With PBE, we obtain for tetragonal Cr2HF (#115) (remark: not the ground state) an atomic volume of 10.7 A^3/atom.
With SevenNet-0+D3(BJ) (machine-learned potential), we obtain for alpha-Si3N4 ((0001)-plane biaxial strain: -2.4%) an atomic volume of 10.2 A^3/atom. As measured, unstrained Si3N4 (P31c) has a volume of 10.49 Å³/atom (diffraction).
With PET-OMat-S (machine-learned potential), we obtain for rutile MgF2 (#136) an atomic volume of 11.4 A^3/atom. As measured, MgF2 (P42/mnm) has a volume of 10.88 Å³/atom (diffraction).
Calculations on GeSc2SeTe3 (Imm2) (-0.8% uniaxial strain along [010]) with PET-OMat-S (machine-learned potential) yield an atomic volume of 28.3 A^3/atom.